La4Rh8P9 (Cmcm): theory against experiment

### Volume
| source | value | notes |
|---|---|---|
| lab | 16.94 Å³/atom | 293 K, diffraction |
| r2SCAN | 17.13 Å³/atom | calculated |